Simulation summary

Q: What does HSE06@PBE give for Ca2PbO4 (calcium plumbate) (space group Pbam, orthorhombic)?
A: The calculated bandgap energy is 2.71 eV.
When it is measured, the band gap is 2.94 eV (orthorhombic, powder).

Task: estimate the DFT-PBEsol result for In2SbBi (space group R3m, rhombohedral) (+1.6% (0001) biaxial strain, out-of-plane dimension fixed).
Answer: calculated bandgap energy 0.00 eV

Task: estimate the HSE06@PBE result for rock salt silver chloride (+3% (110) biaxial strain, out-of-plane dimension fixed).
Answer: calculated bandgap energy 2.32 eV
In experiments on unstrained AgCl (Fm-3m), the band gap is 3.25 eV.

Task: estimate the DFT (LDA) result for MgCr6Al2GaAs3 (space group P-6m2, hexagonal) ((0001) plane strained biaxially by +0.5%).
Answer: calculated bandgap energy 0.00 eV

Q: What does r2SCAN+rVV10 give for Al2O2Se (space group I4/mmm, tetragonal)?
A: The calculated bandgap energy is 0.00 eV.

Task: estimate the DFT (r2SCAN) result for In4PSb3 (space group P3m1) (+1.6% biaxial strain in the (0001) plane).
Answer: calculated bandgap energy 0.00 eV

Q: What does PBE0@PBE give for Ga3Al3NP5 (space group Cm, monoclinic) (under uniaxial strain of +3% in the [010] direction, other dimensions fixed)?
A: The calculated bandgap energy is 1.26 eV.

Q: What does LAK give for LaNbO4 (lanthanum niobate) (space group P-4m2, tetragonal)?
A: The calculated bandgap energy is 1.83 eV.
When LaNbO4 (monoclinic fergusonite, C2/c) is measured, the band gap is 4.35 eV (powder, UV-vis diffuse reflectance).

Q: What does DFT-PBEsol give for Ti3N2O3 (space group Cm, monoclinic) ((010) plane strained biaxially by +1%)?
A: The calculated bandgap energy is 1.55 eV.

Q: What does DFT (r2SCAN) give for B20 PtAl (at 9 GPa)?
A: The calculated bandgap energy is 0.00 eV.
In experiments on PtAl (P213) at ambient pressure, the band gap is 0 eV (a metal, no gap).

Q: What does PBE0@PBE give for B1 potassium hydride?
A: The calculated bandgap energy is 5.23 eV.

Q: What does HSE06@PBE give for BaAl2ZrO6 (space group R32, rhombohedral) (at 1.5 GPa)?
A: The calculated bandgap energy is 5.04 eV.

Q: What does DFT-PBE give for SbRb3 (space group Fm-3m) (on the lattice of SbK3)?
A: The calculated bandgap energy is 0.82 eV.
In experiments on unstrained SbRb3 (β, Fm-3m), the band gap is 1.0 eV.

Q: What does DFT (r2SCAN) give for AlInO3 (space group R3c, rhombohedral)?
A: The calculated bandgap energy is 3.10 eV.

Task: estimate the DFT-PBEsol result for GaB2As3 (space group P3m1, trigonal) (remark: doubtful: the gap is so narrow that the bands may be crossed or inverted).
Answer: calculated bandgap energy 0.02 eV

Task: estimate the WC result for ZnHg2STe2 (space group P3m1, trigonal) (using the CdHg2STe2 cell parameters).
Answer: calculated bandgap energy 0.00 eV

Task: estimate the DFT-PBEsol result for TiMoNi2Si4 (space group P2/m).
Answer: calculated bandgap energy 0.00 eV

Task: estimate the DFT-PBE result for HInO2 (space group Pmn21).
Answer: calculated bandgap energy 2.27 eV
In experiments on HInO2 (Pmn21), the optical gap is 3.7 eV (at an unstated temperature, by diffuse reflectance, on a powder).

Task: estimate the optB88-vdW result for AlB7P8 (space group Pmm2).
Answer: calculated bandgap energy 0.49 eV

Q: What does DFT (r2SCAN) give for Al3PAs2 (space group P3m1, trigonal) (+1.5% (0001) biaxial strain, out-of-plane dimension fixed)?
A: The calculated bandgap energy is 1.82 eV.

Task: estimate the DFT-PBE result for CdZnO2 (space group P3m1) (-1.5% biaxial strain in the (0001) plane) (remark: doubtful: so small a gap may close between the k-points).
Answer: calculated bandgap energy 0.03 eV

Task: estimate the HSE06@PBE result for SnGeSe4 (space group I-4, tetragonal).
Answer: calculated bandgap energy 2.26 eV

Task: estimate the GFN1-xTB (tight binding) result for Si2CGe (space group P3m1, trigonal) (at 4 GPa).
Answer: calculated bandgap energy 0.00 eV

Task: estimate the HSE06@PBE result for Ga2GeSiO7 (space group Cm, monoclinic).
Answer: calculated bandgap energy 4.60 eV